Simulation summary

Task: estimate the PBE0@PBE result for a (100) slab of zirconia (ZrO<sub>2</sub>) (P4<sub>2</sub>/nmc) (10.8-Å-thick slab).
Answer: IP 7.34 eV

Q: What does r2SCAN+rVV10 give for a neutral H interstitial in GaAl3N4 (P-43m) (32-atom cell) (remark: doubtful)?
A: The total spin magnetic moment of the cell is 0.185 μB and the largest local magnetic moment (spin contribution) is 0.008 μB.

Task: estimate the hybrid DFT (HSE06) result for CdPbSeTe(11-20) (R3m) (6.4-Å-thick slab).
Answer: calculated band-gap energy 2.30 eV

Q: What does DFT (PBE) give for a two-dimensional (2D) nanosheet of VMo2ReS8?
A: The mean distance to the closest neighbouring atom is 2.375 Å, the z<sub>max</sub> − z<sub>min</sub> of the atomic positions is 3.122 Å, the unit cell dimension a is 6.318 Å, the unit-cell parameter b is 10.93 Å, the mean separation ⟨d⟩ between molybdenum and its 6 closest neighbors is 2.405 Å and the mean separation ⟨d⟩ between vanadium and its 6 closest neighbors is 2.361 Å.

Task: estimate the DFT (PBEsol) result for CoScSi(010) (Pnma) (5.9-Å-thick slab).
Answer: N(E) within ~0.2 eV of E<sub>F</sub> 0.684 states/eV per atom

Q: What does DFT (PBE) give for a neutral tin vacancy (site 2 of 2) in C<sub>5</sub>GeSi<sub>4</sub>Sn<sub>2</sub> (Pm) (24-atom supercell)?
A: The mean outward relaxation of the nearest neighbours around the defect is 0.255 Å and the maximum atomic displacement in the host lattice is 0.828 Å.

Q: What does PBE+D3(BJ) give for a sheet of CdHgBr4 (C2/m) (2 layers)?
A: The electron affinity is 4.92 eV.

Task: estimate the PBE+D3(BJ) result for the (110) surface of AlN (Fm-3m) (5.7 Å film) (remark: doubtful: it includes the strain energy of another functional's geometry).
Answer: E<sub>surf</sub> 3.66 J/m²

Task: estimate the DFT (PBEsol) result for Al<sub>2</sub>B<sub>3</sub>GaIn<sub>2</sub>P<sub>8</sub> (Pm).
Answer: direction-averaged hole mass m<sub>h</sub> (harmonic mean) 0.261 m_e, shear modulus (VRH average) 56.46 GPa, VRH-averaged elastic modulus E 142.0 GPa, highest Gamma-point phonon wavenumber of the calculated cell 659.4 cm⁻¹, mixing enthalpy with respect to Amm2 InGa<sub>2</sub>AlP<sub>4</sub> and Amm2 InB<sub>2</sub>AlP<sub>4</sub> 25.83 meV atom⁻¹ and Poisson's ratio from the Hill-averaged bulk and shear moduli 0.258

Task: estimate the PET-OMat-S (machine-learned potential) result for rock-salt zinc oxide(110) (6.1-Å-thick slab).
Answer: E<sub>surf</sub> 1.29 J/m²

Q: What does DFT (r2SCAN) give for a bismuth-on-titanium substitution (site 1 of 2) in HfO<sub>8</sub>Ti<sub>2</sub>W (Pmm2) (1 of 4 replaced) (remark: doubtful: the average over energy may be far from the value at the Fermi level itself, and can even change the other way)?
A: The N(E) within ~0.4 eV of E<sub>F</sub> is 0.178 states/eV per atom.

Task: estimate the DFT (PBEsol) result for Ge<sub>5</sub>Mn<sub>6</sub>SnY (P-6m2) (remark: doubtful: it includes the strain energy of another functional's geometry).
Answer: mixing enthalpy with respect to P6/mmm YMn<sub>6</sub>Sn<sub>6</sub> and P6/mmm YMn<sub>6</sub>Ge<sub>6</sub> 15.60 meV atom⁻¹

Task: estimate the DFT (PBE) result for C<sub>2</sub>GeSi<sub>2</sub>Sn<sub>2</sub>Ti (P3m1).
Answer: N(E) within ~0.4 eV of E<sub>F</sub> 0.432 states/eV per atom, spin polarization near the Fermi level 31.68 % and largest local magnetic moment (spin contribution) 1.226 μB

Q: What does DFT-LDA give for AlCu(001) (C2/m) (4.3-Å-thick slab)?
A: The N(E) within ~0.2 eV of E<sub>F</sub> is 0.400 states/eV per atom.

Task: estimate the optB88-vdW result for a nitrogen-on-boron substitution in BMo<sub>3</sub> (Cmcm) (1 of 6 replaced).
Answer: N(E) within ~0.4 eV of E<sub>F</sub> 0.680 states/eV per atom

Task: estimate the PBEsol+D3(BJ) result for an isolated sheet of ordered BiOCl<sub>0.75</sub>Br<sub>0.25</sub> (Amm2) (1L).
Answer: IP 7.57 eV

Q: What does SevenNet-l3i5 (machine-learned potential) give for Cu<sub>2</sub>Ni (Fm-3m)?
A: The volume per atom is 13.7 Å^3/atom.

Task: estimate the DFT (PBE) result for GeNiPtSi(010) (P2<sub>1</sub>/m) (7.2-Å-thick slab).
Answer: workfunction 4.70 eV

Q: What does DFT (PBE) give for ordered Sn<sub>0.3</sub>Ge<sub>0.6</sub>Si<sub>0.1</sub> (Cm)?
A: The unit cell dimension a is 7.362 Å, the unit-cell parameter b is 4.251 Å and the cell parameter along the c axis is 17.49 Å.

Q: What does DFT (PBEsol) give for α-germanium telluride(11-20) (4.2-Å-thick slab)?
A: The IP is 4.46 eV.

Q: What does PW91 give for TaW(100) (Cmmm) (11.2-Å-thick slab)?
A: The N(E) within ~0.2 eV of E<sub>F</sub> is 1.095 states/eV per atom.

Q: What does DFT (PBEsol) give for neutral interstitial tin in ordered Sn<sub>0.5</sub>Ge<sub>1.5</sub>SiN<sub>4</sub> (C2) (28-atom supercell)?
A: The maximum atomic displacement in the host lattice is 1.322 Å.

Q: What does optB88-vdW give for a fluorine-on-oxygen substitution (2-fold site) in tetragonal perovskite lead titanate (1 of 18 replaced) (remark: doubtful)?
A: The total spin magnetic moment of the cell is 0.333 μB and the largest local magnetic moment (spin contribution) is 0.090 μB.

Task: estimate the DFT (r2SCAN) result for wolframite indium tantalate(001) (P2/c) (5.2-Å-thick slab).
Answer: IP 7.18 eV

When bulk RuSb2 (Pnnm) is measured, the band gap is 0.33 eV (electrical transport).
Task: estimate the revPBE result for marcasite-type ruthenium diantimonide(100) (9.0-Å-thick slab).
Answer: calculated band-gap energy 0.00 eV

Task: estimate the DFT (PBE) result for MnSb<sub>4</sub>(110) (C2/m) (3.9-Å-thick slab).
Answer: E<sub>surf</sub> 0.54 J/m²

Q: What does DFT (PBEsol) give for the (100) surface of Hg3SeTe2 (I-4m2) (4.5 Å film)?
A: The IP is 5.04 eV.

Task: estimate the DFT-LDA result for a neutral phosphorus vacancy (site 2 of 3) in a sheet of silicon phosphide (SiP) (supercell size: 36 atoms, chemical potential limit: Si-rich) (remark: doubtful: it includes the strain energy of another functional's geometry).
Answer: defect formation enthalpy ΔH<sub>f</sub> 2.21 eV

Q: What does HSEsol give for the (11-20) surface of ScCuS2 (P3m1) (3.7 Å film)?
A: The IP is 6.08 eV.

Q: What does DFT-LDA give for a neutral yttrium vacancy in Cu<sub>2</sub>Y (Imma) (supercell size: 24 atoms, chemical potential limit: Y-rich) (remark: doubtful: it includes the strain energy of another functional's geometry)?
A: The defect formation enthalpy ΔH<sub>f</sub> is 3.85 eV.

Q: What does DFT-LDA give for silver arsenide (Ag<sub>3</sub>As) (P6<sub>3</sub>/mmc)?
A: The N(E) within ~0.4 eV of E<sub>F</sub> is 0.315 states/eV per atom.

Q: What does DFT (PBE) give for a (111) film of TiH2 (about 8 Å thick, with F for the outermost H)?
A: The N(E) within ~0.2 eV of E<sub>F</sub> is 0.633 states/eV per atom.